Calculated properties

MgScAlO4 in R3m, No. 160 was studied in HSE, where its high-frequency dielectric constant equals 3.25, its optical index n equals 1.80, its birefringence equals 0.087, its R (below Eg) equals 0.082 and its αe equals 7.70 Å³ per formula unit. As measured, MgScAlO4 (YbFe2O4 type, R-3m) has a refractive index of 1.8409 (single crystal, at 589 nm, in the basal plane, variable angle spectroscopic ellipsometry).
Electron carriers in ordered Hg0.25Cd0.75Se in P-43m, No. 215 was studied in r²SCAN + spin-orbit coupling (remark: The undoped crystal's own electrons and holes change the coefficient by 10 μV/K or more up to 10¹⁸ per cm³ at 900 K, and the second set's often at heavier doping and lower temperature too. Those values hang on the gap, and on giving electrons and holes the same relaxation time. r2SCAN usually makes a gap too narrow. HSE06 gives these bands a gap of 0.94 eV), where its Seebeck coefficient at 600 K and a carrier concentration of 1e+18 cm⁻³ equals -245 μV/K and its Seebeck coefficient at 600 K and a carrier concentration of 1e+19 cm⁻³ equals -99 μV/K.